Calculated properties

According to DFT-PBEsol, Cs2KCuF6 (space group Fm-3m) (-0.8% biaxial strain in the (111) plane) has a volume per atom of 17.6 Å³/atom.
At the DFT-r2SCAN level, Li4HfS4 (space group I-42m) shows a volume per atom of 21.8 Å³/atom.
According to PBEsol+D3(BJ), diamond (carbon) has a computed energy gap of 4.11 eV. In the lab, it shows a band gap of 5.5 eV (diamond).
According to GAM, ZrNi2Si2 (space group I4/mmm) (-2.25% biaxial strain in the (110) plane) has a min. optical phonon freq. at Γ (imag. as negative) of 226.8 cm-1.
At the DFT-HSE06 level, Er2SbO2 (space group I4/mmm) shows a computed energy gap of 0.00 eV.
According to GAM, IrSiTe (space group P2_1/c) has an effective mass of electrons of 0.81 m0.
At the DFT-r2SCAN level, CdZn7Se2Te6 (space group Pmm2) shows a static dielectric constant κ of 10.6.
At the DFT-HSE06 level, diindium selenide (space group P-3m1) (-0.5% biaxial strain in the (11-20) plane) shows a volume per atom of 27.9 Å³/atom.
At the r2SCAN+SOC level, delafossite PtCoO2 (remark: doubtful: the average over energy may be far from the value at the Fermi level itself, and can even change the other way) shows an average DOS within approximately ±0.2 eV of the Fermi level of 0.107 states/eV per atom.
At the MACE-MPA-0+D3(BJ) (machine-learned potential) level, stannite-type CuMn2InSe4 shows a formation energy per atom of -0.42 eV/atom.
At the DFT-r2SCAN level, Ba2IrO4 (space group I4/mmm) (-1% uniaxial strain along [110]) shows an average DOS within approximately ±0.2 eV of the Fermi level of 0.498 states/eV per atom, an energy difference ΔE with respect to the unstrained lattice of 0.852 meV per atom and a longitudinal stress in uniaxial tension (+) or compression (−) of -1.793 GPa.
According to DFT-HSE06, trisilver arsenate (space group P-43n) (+1% biaxial strain in the (001) plane) has a computed direct band gap of 1.370 eV. In experiments on unstrained Ag3AsO4 (P-43n), the band gap is 1.55 eV (powder, diffuse reflectance).